[PET-OMAD-S (machine-learned potential)] W3Ta (space group P4/mmm): cell volume per atom = 16.1 Å^3/atom
[DFT-r2SCAN] TiSi2C3 (space group P63mc): cell volume per atom = 11.2 Å^3/atom
[DFT-r2SCAN] Mn2GaB6 (space group R-3m): cell volume per atom = 8.8 Å^3/atom
[DFT-PBEsol] CsSrH2F (space group P4/mmm): cell volume per atom = 21.8 Å^3/atom
[GFN1-xTB (tight binding)] Al5As4Sb (space group I-4m2): cell volume per atom = 22.4 Å^3/atom
[DFT-r2SCAN] Nb3RuN4 (space group P-3m1): cell volume per atom = 10.6 Å^3/atom
[rigid-ion Morse (force field)] Ca2ZnO3 (space group Immm): cell volume per atom = 12.2 Å^3/atom
[r2SCAN+D3(BJ)-ATM] Sc2AsPO6 (space group R3m): cell volume per atom = 14.2 Å^3/atom
[DFT-r2SCAN] CoPt8 (space group I4/mmm): cell volume per atom = 14.9 Å^3/atom
[DFT-r2SCAN] Ag2In2SeS3 (space group C2): cell volume per atom = 25.4 Å^3/atom
[DFT-HSE06] BaZnGe (space group Cmcm): cell volume per atom = 28.0 Å^3/atom [measured: BaZnGe (P63/mmc): volume = 27.68 Å³/atom (diffraction)]
[DFT-PBEsol] ordered Sr0.5Ca0.5O (space group P4/mmm): cell volume per atom = 15.4 Å^3/atom
[DFT-PBEsol] ZrSe2 (space group I-42d): cell volume per atom = 31.3 Å^3/atom
[DFT-HSE06] Au3Ag (space group Cmmm): cell volume per atom = 17.6 Å^3/atom
[PET-OMat-S+D3(BJ) (machine-learned potential)] GaVO4 (space group F-43m): cell volume per atom = 23.1 Å^3/atom
[BEEF-vdW] NaMnSe2 (space group I-4m2): cell volume per atom = 24.3 Å^3/atom
[DFT-PBEsol] CdAs2 (space group I4122): cell volume per atom = 24.6 Å^3/atom
[DFT-HSE06] Mg2GeO4 (space group Fd-3m), +3% uniaxial strain along [001]: cell volume per atom = 10.2 Å^3/atom [measured: unstrained Mg2GeO4 (Fd-3m): volume = 10.01 Å³/atom (diffraction)]
[DFT-PBEsol] ordered Mg0.25Zn0.75O (space group R-3m): cell volume per atom = 9.7 Å^3/atom
[PET-MAD-S 1.6 (machine-learned potential)] ScGaO3 (space group R-3): cell volume per atom = 10.7 Å^3/atom
[DFT-HSE06] YLuTa2O8 (space group C2): cell volume per atom = 12.1 Å^3/atom
[MS1] Ta3B2S (space group P63/mmc): cell volume per atom = 13.2 Å^3/atom
[DFT-PBEsol] Ga4AlN2As3 (space group R3m): cell volume per atom = 17.8 Å^3/atom
[DFT-r2SCAN] ordered Mg0.75Zn0.25O (space group R-3m): cell volume per atom = 9.4 Å^3/atom
[r2SCAN+SOC] Nb6WZn (space group I4/mmm): cell volume per atom = 17.3 Å^3/atom
[DFT-PBEsol] Zr2InN (space group R-3m): cell volume per atom = 17.0 Å^3/atom
[DFT-PBEsol] SrCaLa2Au (space group P4/mmm): cell volume per atom = 39.7 Å^3/atom
[optB88-vdW] LaAgZn2 (space group Fm-3m): cell volume per atom = 20.4 Å^3/atom
[DFT-PBEsol] rhombohedral ScCuO2, uniaxial strain ε = -2.4% along [0001]: cell volume per atom = 12.5 Å^3/atom [measured: unstrained ScCuO2 (R-3m): volume = 12.75 Å³/atom (diffraction)]
[DFT-r2SCAN] AlN (space group F-43m), uniaxial strain ε = -1.5% along [111]: cell volume per atom = 10.3 Å^3/atom [measured: unstrained AlN (P63mc): volume = 10.43 Å³/atom (diffraction)]
[DFT-r2SCAN] GeSn2 (space group P3m1), uniaxial strain ε = +3% along [0001]: cell volume per atom = 31.7 Å^3/atom
[rev-vdW-DF2] HfZr2S6 (space group P-31m): cell volume per atom = 21.9 Å^3/atom